Computed values

orthorhombic lead tetroxide (Pb3O4) (#55), Ga_Pb (site 2 of 2), 1/12 substitution by rSCAN (remark: doubtful: it includes the strain energy of another functional's geometry) -> energy of substitution 0.00 eV
monoclinic ZrTiTe4 (#10) by r2SCAN+D3(BJ) -> lattice constant a 6.621 Å, b lattice parameter 3.885 Å, unit-cell edge length c 6.740 Å; vs observed: c = 6.55 Å (X-ray diffraction, on the paper's own axes)
trigonal MgZn2O3 (11-20) (#164), 6.0 Å slab by optB88-vdW -> electron affinity (EA) 4.24 eV
rhombohedral MoSSe (#160), 2D sheet, 4 monolayers by r2SCAN+D3(BJ)+SOC -> directionally averaged hole effective mass (harmonic mean) 0.777 m_e
tetragonal TaW3Mo2 (#123) by HSE06 hybrid DFT -> calculated electronic band gap 0.00 eV
Y3RhGe3 (P-1), neutral Ge vacancy (next to 1 Ge, 1 Rh and 7 Y), 28-atom cell by HSE06 hybrid DFT -> density of states within about 0.4 eV of the Fermi energy 0.483 states/eV per atom
trigonal Y3PtZn2 (10-10) (#164), 8.5 Å slab by PET-OMAD-S (machine-learned potential) -> surface energy σ 1.12 J/m2
tetragonal TaNbMoMn (#99), Fe_Mn, 1/8 substitution by DFT (PBEsol) -> energy of substitution 0.14 eV